DFT results

Calculations on CaEuPdPtGe6 (Amm2) with DFT-r2SCAN yield a density of states within about 0.4 eV of the Fermi level of 0.627 states/eV per atom, a spin polarisation near the Fermi level of 50.41 %, a shear modulus (Hill average) of 29.50 GPa, a Young's modulus (Hill average) of 79.68 GPa, a highest zone-centre vibration of the computed cell of 246.0 cm⁻¹ and a largest spin moment on one atom of 6.841 μB.

With DFT-r2SCAN, we obtain for GaAlN<sub>2</sub> (R-3m) a volume of 9 Å³ per atom.

Calculations on Pt3CuAl2 (P3m1) (+2.4% biaxial strain in the (0001) plane) with DFT-PBEsol yield a density of states within about 0.2 eV of the Fermi level of 0.501 states/eV per atom, an energy relative to the unstrained cell of 13.45 meV/atom and a mean in-plane stress, positive in tension of 5.937 GPa.

With PBEsol+DMFT, we obtain for TiSnS<sub>3</sub>Se (Pm) a largest lasting moment of a d shell in the paramagnet of 0.018 μB, a largest instantaneous moment of a d shell of 1.420 μB and a mass enhancement of the quasiparticles of 1.019.

Calculations on AlSiSe (R-3m) with DFT-HSE06 yield a calculated smallest direct gap of 2.345 eV.

With PET-OMat-S (machine-learned potential), we obtain for InGa<sub>3</sub>AlSb<sub>5</sub> (R3m) an elastic constant C44 of 22.48 GPa, a Poisson's ratio (Hill average) of 0.250, a Vickers hardness (empirical estimate) of 3.757 GPa, a longitudinal speed of sound in a polycrystal of 3.831 km/s, a transverse speed of sound in a polycrystal of 2.212 km/s and an elastic Debye temperature of 231.9 K.

Calculations on PdSb<sub>2</sub> (Pnnm) with SCAN+rVV10 yield a density of states within about 0.2 eV of the Fermi level of 0.352 states/eV per atom.

With DFT-HSE06, we obtain for In2PSb (Cm) a formation energy of -0.2 eV per atom.

Calculations on La<sub>2</sub>Ni<sub>2</sub>GeSi (P-6m2) with DFT-PBEsol yield a resistivity at 300 K of 56 μΩ cm.

With vdW-DF, we obtain for MnAuGa (P63/mmc) (remark: doubtful: it includes the strain energy of another functional's geometry) a formation energy of 0.0 eV per atom.

With DFT-PBEsol, we obtain for RbVBr<sub>6</sub> (C2/m) (remark: without LO-TO splitting) a highest zone-center phonon frequency of 226 cm⁻¹.

Calculations on Ca<sub>2</sub>Hf<sub>3</sub>O<sub>8</sub> (C2/m) with r²SCAN+D3(BJ) (remark: doubtful: it includes the strain energy of another functional's geometry) yield a formation energy of -3.7 eV per atom.

With SCAN+rVV10, we obtain for CsLiMgO<sub>2</sub> (C2/m) (remark: doubtful: it includes the strain energy of another functional's geometry) a formation energy of -2.2 eV per atom.

Calculations on In<sub>2</sub>NP (P3m1) ((0001)-plane biaxial strain: -0.75%) with DFT-HSE06 yield an energy relative to the unstrained cell of 1.222 meV/atom and a mean in-plane stress, positive in tension of -1.239 GPa.

Calculations on Zr<sub>4</sub>InGa (I422) with DFT-HSE06 (remark: doubtful: it includes the strain energy of another functional's geometry) yield a formation energy of -0.4 eV per atom.

Calculations on Sr<sub>6</sub>N<sub>2</sub>BiSb (Fm-3m) with DFT-HSE06 (remark: doubtful: it includes the strain energy of another functional's geometry) yield an energy of mixing from Sr3NBi and Sr3NSb in the Pm-3m structure of 0.775 meV/atom.

With PBEsol+D4+SOC, we obtain for FrCs<sub>3</sub>Br<sub>4</sub> (Cmmm) (remark: without LO-TO splitting) a highest zone-center phonon frequency of 87 cm⁻¹.

Calculations on yuanjiangite (AuSn) (+0.5% uniaxial deformation along [0001]) with PET-MAD-S 1.6 (machine-learned potential) yield a lowest optical phonon at the zone centre (negative if imaginary) of 48.46 cm⁻¹.

Calculations on In<sub>4</sub>AsP<sub>3</sub> (Pm-3m) (+1% uniaxial deformation along [110]) with PET-OMat-S (machine-learned potential) (remark: without LO-TO splitting) yield a highest zone-center phonon frequency of 220 cm⁻¹.

With optB88-vdW, we obtain for GaAlSb<sub>2</sub> (R3m) (under 1 GPa) a calculated band gap of 0.3 eV.

Calculations on Ca<sub>2</sub>CrMoO<sub>8</sub> (I-4m2) with Hartree-Fock (remark: doubtful: it includes the strain energy of another functional's geometry) yield an energy of mixing from CaCrO4 and CaMoO4 in the I41/amd structure of -0.642 meV/atom.

With DFT-HSE06, we obtain for Ti3Fe2Zn (P4/mmm) a bulk modulus of 176 GPa.

With MS2, we obtain for Y<sub>2</sub>CuPd (Fm-3m) a density of states within about 0.2 eV of the Fermi level of 0.673 states/eV per atom and a mean Fermi velocity of 5.427 10⁵ m/s.

Calculations on CdZn<sub>2</sub>S<sub>3</sub> (P3m1) with PET-OMAD-S (machine-learned potential) yield a volume of 21 Å³ per atom.

With optB88-vdW, we obtain for Sr2ZnGa3 (Pmm2) a density of states within about 0.2 eV of the Fermi level of 0.649 states/eV per atom.

Calculations on rutile MgF2 (P42/mnm) with DFT-PBEsol yield a volume of 11 Å³ per atom. As measured, it has a volume of 10.73 Å³/atom (diffraction).

With DFT-r2SCAN, we obtain for InBAl6N8 (P3m1) a volume of 10 Å³ per atom.

With DFT-r2SCAN, we obtain for Na2PtI6 (R-3) (+3% uniaxial strain along [11-20], other dimensions held) a calculated band gap of 1.2 eV.

With MS2, we obtain for Mg<sub>2</sub>Cd<sub>2</sub>SeTe<sub>3</sub> (Amm2) (remark: doubtful: it includes the strain energy of another functional's geometry) a formation energy of -0.7 eV per atom.

With DFT-r2SCAN, we obtain for Pb<sub>5</sub>S<sub>3</sub>Se<sub>2</sub> (C2/m) a lowest optical phonon at the zone centre (negative if imaginary) of 24.75 cm⁻¹.

Calculations on Bi2O2Te (I4/mmm) (-1.6% biaxial strain in the (110) plane) with DFT-r2SCAN yield a lattice constant a of 3.976 Å, a lattice constant c of 12.59 Å, a density of 9.640 g/cm³, a mean distance to the nearest neighbour of 2.542 Å, a shortest distance from O to its first shell of neighbours of 2.333 Å and a longest distance from O to its first shell of neighbours of 2.333 Å. Experiment gives unstrained Bi2O2Te (tetragonal layered, I4/mmm) a = 3.98, c = 12.7 Å.

Calculations on K2GaF5 (P4/mmm) with DFT-HSE06 yield a calculated band gap of 7.9 eV.